We ran DFT (PBEsol) on rhombohedral CoPt₂Pd intermetallic (R3̄m, no. 166) and found that its a is 2.711 angstrom, its c lattice constant is 26.33 angstrom, its ρ_calc is 16.52 g/cm3, its nearest-neighbor distance averaged over all atoms is 2.618 angstrom and its shortest interatomic distance is 2.587 angstrom.
When Si substituting for Ti in 1T-TiSe2 (P-3m1) (1 in 9) is calculated with HSE06+D3(BJ), the electronic density of states near the Fermi level (within about 0.4 eV) is 0.114 states/eV per atom.
When a Bi_Mn center (12-fold site) in cubic tetramanganese nitride (Mn₄N) (Pm3̄m, no. 221) (12.5% Bi) is calculated with DFT-LDA, the electronic density of states near the Fermi level (within about 0.4 eV) is 0.933 states/eV per atom, the spin polarization near EF is 23.66 %, the total spin moment per cell is 0.499 Bohr magnetons and the maximum site-projected spin moment is 2.705 Bohr magnetons.
We ran DFT (r2SCAN) on tetragonal stannic oxide (SnO₂) (I4₁/amd, no. 141) and found that its V/N is 28.8 Å³ per atom. In the lab, SnO2 (P42/mnm) shows a volume of 11.91 Å³/atom (diffraction).
We ran HISS on Ni substituting for Rh (site 1 of 3) in Sr2LaRh4Sb3 (C222) (1 in 12) and found that its electronic density of states near the Fermi level (within about 0.4 eV) is 0.400 states/eV per atom.
When the (100) surface of orthorhombic BaCaZnBi₂ intermetallic (Cmc2₁, no. 36) (4.8 Å film) is calculated with DFT (r2SCAN), the surface formation energy is 0.61 J m-2.
When monoclinic Mn₃Al₉Ga intermetallic (Cc, no. 9) (far pair) is calculated with r2SCAN+rVV10, the electronic density of states near the Fermi level (within about 0.4 eV) is 0.395 states/eV per atom, the spin polarization near EF is -14.54 %, the total spin moment per cell is 10.8 Bohr magnetons and the maximum site-projected spin moment is 2.172 Bohr magnetons.
When a Mg_Nb (q = 0) center in cubic MgNbRuIr intermetallic (F4̄3m, no. 216) (32-atom cell, from the pure elements) is calculated with DFT (r2SCAN) (remark: doubtful), the energy of formation is 1.27 eV.
We ran HISS on the (112̄0) surface of rhombohedral KNCO (R3m, no. 160) (8.3 Å film) and found that its electron affinity is 0.99 eV.
We ran DFT (r2SCAN) on an As_S center (site 3 of 5) in triclinic Zn₇S₅Te₂ (P1, no. 1) (1 in 10) and found that its calculated width of the largest electronic gap close to EF is 1.468 eV and its calculated HOMO-LUMO gap is 0.000 eV.
We ran DFT (r2SCAN) on a Nb_Sc center in hexagonal scandium monotelluride (ScTe) (P6₃/mmc, no. 194) (1 in 16) and found that its substitutional energy is 2.67 eV.
When orthorhombic manganese vanadium cobalt germanide (Mn₂VCo₆Ge₃) (Immm, no. 71) is calculated with DFT (r2SCAN), the formation energy from the elements is -0.30 eV atom⁻¹.